Simulation summary

| Compound | Space group | Case | Theory | Remark | Result | measured |
|---|---|---|---|---|---|---|
| Bi₂Pb₂Te₅ | Cm, no. 8 | - | DFT (PBEsol) | - | density 7.788 g/cm³; mean distance to the nearest neighbour 3.063 Å; lattice constant a 14.05 Å; lattice constant b 6.325 Å; lattice constant c 9.926 Å; β of the conventional cell 134.7 ° | Bi2Pb2Te5 (Pb2Bi2Se5 type, P-3m1): density = 8.1 g/cm³ (film, from lattice parameters, electron diffraction) |
| CaF2 | Fm-3m | +1.5% uniaxial strain along [110], other dimensions held | DFT-LDA | doubtful: it includes the strain energy of another functional's geometry | energy relative to the unstrained cell 8.510 meV/atom | - |
| HfLi₈O₆ | R-3, no. 148 | 2.5 GPa | SevenNet-l3i5 (machine-learned potential) | - | volume 9 Å³ per atom | - |
| zinc-blende indium phosphide | - | - | SevenNet-l3i5+D3(BJ) (machine-learned potential) | - | volume 26 Å³ per atom | volume = 25.03 Å³/atom (diffraction) |
| CuZnO2 | P-6m2 | - | PBE+U | - | density of states within about 0.2 eV of the Fermi level 0.472 states/eV per atom; mean Fermi velocity 2.973 10⁵ m/s | - |
| Mo₂Ta₂O₁₁ | R-3m, no. 166 | under uniaxial strain of +1.5% in the [11-20] direction | PBE+D3(BJ) | - | mean electron effective mass 0.71 electron masses | - |
| TaRuO₄ | Cmmm, no. 65 | - | HSE03 | - | largest spin moment on one atom 0.638 μB | - |
| Ni₃Mg₄ | C2/m, no. 12 | (001) biaxial strain, ε = -4.5% | DFT (PBEsol) | - | longest distance from Ni to its first shell of neighbours 2.773 Å; strain normal to the (001) plane 6.717 % | - |
| MnHgS₂ | P3m1, no. 156 | constrained to the HgZnS₂ lattice | DFT (PBE) | - | lowest optical phonon at the zone centre (negative if imaginary) 35.13 cm⁻¹ | - |
| ordered Sn₀.₅Si₁.₅GeC | Cm, no. 8 | under uniaxial strain of +1% in the [001] direction | GFN1-xTB (tight binding) | - | volume 17 Å³ per atom | - |
| Ni2SeTe | - | sheet, -1.2% uniaxial strain along a shortest lattice vector | DFT (PBE) | - | computed band gap 0.0 eV | - |
| Ag3Cu3Al2 | R-3m | - | SevenNet-l3i5 (machine-learned potential) | - | volume 15 Å³ per atom | - |
| HfZrS2Se2 | - | sheet, +1% biaxial strain in its plane | LDA (VWN) | - | computed smallest direct gap 0.733 eV | - |
| Al₃Ga₂InSb₆ | Pm, no. 6 | - | DFT (PBEsol) | - | bulk modulus 51 GPa | - |
| ordered Ga₀.₁₂₅Al₀.₈₇₅As | P-4m2, no. 115 | - | DFT (PBEsol) | - | volume 23 Å³ per atom | - |
| In₇P₄As₃ | Cm, no. 8 | - | GFN1-xTB (tight binding) | - | lowest optical phonon at the zone centre (negative if imaginary) 26.64 cm⁻¹ | - |